Calculations on a 2D sheet of 2H-WS2 (5 layers) with DFT (PBEsol) yield an electron affinity (EA) of 4.14 eV. Measurements on WS2 (R3m) find an electron affinity of 3.62 eV (film, 1 layer, inverse photoemission with UPS).
Calculations on a B2 VFe(110) slab (8.0 Å film) with PET-OMat-S (machine-learned potential) yield a γ_surf of 2.39 J/m2.